Simulation summary

Ru2ZrMg [Fm-3m] by PBE => volume 16.3 Å³ per atom
Sr3Fe2O7H2 [I4/mmm] by PBE => volume 14.3 Å³ per atom
Al2Be18C9N2 [R3m] by r²SCAN => formation energy -0.44 eV per atom
V2NaO4 [Pmm2] by r²SCAN+U (remark: the magnetic order is undecided) => net magnetic moment 0.43 μB per atom
MnCa3Li5N6 [R3] by r²SCAN => formation energy -0.73 eV per atom
FeAsO4 [C2221] by r²SCAN+U => volume 16.1 Å³ per atom [experiment: FeAsO4 (P21/c): volume 12.36 Å³/atom (diffraction)]
FeAg3OF4 [Pc] by r²SCAN+U => largest atomic moment 3.82 μB, magnetisation 0.00 T, lead of parallel spins over the best other order -205.2 meV per magnetic atom
RbCsO [P2_1/m] by r²SCAN => volume 28.7 Å³ per atom
LiB4F13 [P1] by r²SCAN => density 2.34 g/cm³, cohesive energy 5.14 eV/atom
Pd5Cl14 [C2] by HSE06 => calculated least direct gap 1.66 eV
PbAu2Pd2Sb3 [Imm2] by r²SCAN => bulk modulus 97 GPa
Bi2VO5 [I4mm] by r²SCAN+rVV10 => formation energy -1.83 eV per atom
Mn9O8Cl2 [P-4m2], element: Mn by PBEsol+U+V (U and V by linear response) => largest moment of an atom by PBEsol+U+V 4.04 μB
copper tungsten sulfide [I-42m] by HSE06 => calculated least direct gap 2.86 eV, density 4.20 g/cm³, energy above competing phases 11 meV/atom
ZnLu2BaO5 [Immm] by HSE06 => calculated least direct gap 4.50 eV, density 8.68 g/cm³, energy above competing phases 67 meV/atom
VGa [Pmma] by r²SCAN => largest atomic moment 1.81 μB, magnetisation 0.00 T, size of the spin polarisation at Fermi level 0.0 %, lead of parallel spins over the best other order -64 meV per magnetic atom
MgTe [Pm-3n] by PBE => formation energy -0.80 eV per atom [experiment: MgTe (wurtzite (B4), P63mc): formation enthalpy -208 kJ/mol (298 K)]
VMnRb2Cl6 [Fm-3m] by r²SCAN+U => largest atomic moment 4.49 μB, magnetisation 0.37 T, lead of parallel spins over the best other order 2 meV per magnetic atom
beta-indium monoselenide [P6_3/mmc] by vdW-DF3-opt2 => volume 29.7 Å³ per atom
CdPbO2 [P3_121] by HSE06 => calculated least direct gap 2.44 eV
TlCu2Te2 [I4/mmm] by r²SCAN+rVV10 => formation energy -0.18 eV per atom [experiment: formation enthalpy -94.31 kJ/mol (298 K, EMF of concentration cells)]
Hg2As3Br [C2/c] by HSE06 => calculated band gap 1.47 eV
Rb2MgSiS4 [I-42m] by r²SCAN+rVV10 => formation energy -1.37 eV per atom
copper zinc silicon sulfide [Pmn2_1] by HSE06 => calculated least direct gap 2.67 eV [experiment: smallest direct gap 3.39 eV (wurtz-stannite, single crystal, E perpendicular to c, extrapolated to 0 K, piezoreflectance)]